SevenNet-l3i5 (machine-learned potential) run on FeCoNi (space group Amm2) finished: bulk modulus = 142 GPa; vs experiment: FeCoNi (alloy, Fm-3m): bulk modulus 177 GPa (from single-crystal sound velocities)
HSE06 run on NbIr2Co (space group P4/mmm) finished: volume = 13.7 Å³/atom
OFR2 run on SnGe2SeTe2 (space group P-3m1), (11-20) in-plane biaxial strain of +3%, no out-of-plane cell relaxation (remark: doubtful: the gap is so narrow that the bands may be crossed or inverted) finished: calculated band gap = 0.03 eV
AK13 run on Ga7AlTe2Se6 (space group P3m1), -2% uniaxial deformation along [1-100] finished: mean electron mass = 0.59 m_e
rSCAN run on In4GaAs4Bi (space group R3m) (remark: doubtful: it includes the strain energy of another functional's geometry) finished: energy of formation = -0.31 eV/atom
PBEsol run on NbTa2SiC4 (space group P3m1) finished: density of states within about 0.2 eV of the Fermi level = 0.366 states/eV per atom, shear modulus (Hill average) = 76.92 GPa, Young's modulus (Hill average) = 206.0 GPa, elastic constant C11 = 337.6 GPa, elastic constant C12 = 135.2 GPa, elastic constant C13 = 159.6 GPa
SevenNet-l3i5 (machine-learned potential) run on Ni8B3C (space group P422), +1.2% equibiaxial strain in (110) finished: energy relative to the unstrained cell = 2.896 meV/atom, mean in-plane stress, positive in tension = 4.351 GPa
PET-MAD-S 1.6 (machine-learned potential) run on In2CO (space group R-3m), +1.6% equibiaxial strain in (0001) finished: volume = 15.1 Å³/atom